First-principles data

[MACE-MPA-0 (machine-learned potential)] CeB6 in Pm-3m, Nd substituting for Ce, 1 in 4: substitutional energy = 0.3 eV
[PBEsol] Hf₄Al₂CN in P3̄m1, No. 164, (112̄0) surface plane, 4.8 Å film: average nearest-neighbor distance ⟨d_NN⟩ = 2.295 Å, geometric slab thickness excluding atomic radii = 3.121 Å, smallest interatomic separation = 2.077 Å
[LDA] Al₄P₃N in P4̄3m, No. 215, Se atom occupying a P lattice site (Se_P), 1 in 12 (remark: doubtful): total magnetic moment per cell = 0.045 Bohr magnetons, largest single-site spin moment (m_max) = 0.002 Bohr magnetons
[HSE06@PBE] BaSeO₃ in P2₁/m, No. 11, (010) surface plane, 11.3 Å film: calculated VBM–CBM gap = 4.9 eV
[r²SCAN] zincblende Sn₀.₅Ge₀.₅: Poisson's ratio ν_H in the Hill approximation = 0.229, v_L (polycrystal) = 4.315 km s⁻¹, aggregate shear-wave velocity V_S = 2.558 km s⁻¹, Θ_D (elastic) = 275.2 K
[PBEsol] epsilon-TaN in P6̄2m, No. 189: volume per atom = 11 Å³ per atom [expt.: volume = 11.34 Å³/atom (diffraction)]
[r²SCAN] MgCdSSe in P3m1, (11-20) surface, 6.3 Å film: calculated VBM–CBM gap = 2.9 eV
[PET-OMAD-S (machine-learned potential)] Pt₆Ge₂Si in P6̄, No. 174: modulus of rigidity (Hill average) = 34.16 GPa, aggregate Young's modulus Y (VRH) = 97.11 GPa, second-order elastic constant C11 = 247.3 GPa, second-order elastic constant C12 = 203.7 GPa, second-order elastic constant C13 = 192.5 GPa, second-order elastic constant C33 = 207.1 GPa
[B3LYP] Cs2MnNiI6 in P-3m1: calculated HOMO-LUMO gap = 2.582 eV, largest single-site spin moment (m_max) = 4.459 Bohr magnetons
[PET-OMat-S (machine-learned potential)] CrF₃ in R3̄c, No. 167, (101̄0) surface plane, 7.1 Å film: surface energy per unit area = 1.1 J/m2
[PBEsol] 3R-CuInO₂, (112̄0) surface plane, 6.6 Å film: surface energy per unit area = 0.9 J/m2
[PBE] rammelsbergite (NiAs2) in Pnnm: formation enthalpy = -0.2 eV atom⁻¹
[HSE06@PBE] ordered InSe₀.₅S₀.₅ in R3m, No. 160: calculated smallest valence-to-conduction band gap at the same k-point = 0.967 eV
[SevenNet-0 (machine-learned potential)] Rh₅Ga₂As in Pbam, No. 55, neutral missing Rh atom (v_Rh) (next to 2 As, 4 Ga and 8 Rh), 32-atom cell, from the pure elements: energy of formation = 0.9 eV
[PBEsol] Ga₂AlAs₃ in Imm2, No. 44, Si atom occupying a Ga lattice site (Si_Ga), 1 in 10: substitutional energy = 1.4 eV
[GFN1-xTB (tight binding)] ordered Al₀.₇₅Ga₀.₂₅P in P4̄3m, No. 215: AlP–GaP mixing energy (F4̄3m endmembers as reference) = -35.34 meV/atom
[PET-MAD-S 1.6 (machine-learned potential)] NbSn₃S₈, two-dimensional structure (remark: doubtful: the cell and its end members may not have kept one structure): E_mix (reference: SnS₂ and NbS₂ sheets of the same type) = 35.27 meV/atom
[LDA] B27 TiSi, (001) surface plane, 7.4 Å film: surface energy per unit area = 2.9 J/m2
[r²SCAN] W₂MoTaN₄ in P3m1, No. 156, (112̄0) surface plane, 4.3 Å film: electron work function = 4.1 eV
[PBEsol] damiaoite (PtIn₂), (111) surface plane, 3.7 Å film: electron work function = 4.0 eV
[LDA] B₂NP in R3m, No. 160: harmonic mean of the directional hole effective masses = 0.305 m₀
[rSCAN] TaS₂, two-dimensional structure: electron work function = 5.2 eV
[MACE-MPA-0+D3(BJ) (machine-learned potential)] Mo2S2SeTe in P3m1, neutral Te vacancy, 24-atom cell, from the pure elements: energy of formation = 1.5 eV
[r²SCAN] ordered Ga₀.₈Al₀.₂Sb in Imm2, No. 44, (100) surface plane, 8.8 Å film: average nearest-neighbor distance ⟨d_NN⟩ = 2.646 Å, geometric slab thickness excluding atomic radii = 7.144 Å, smallest interatomic separation = 2.629 Å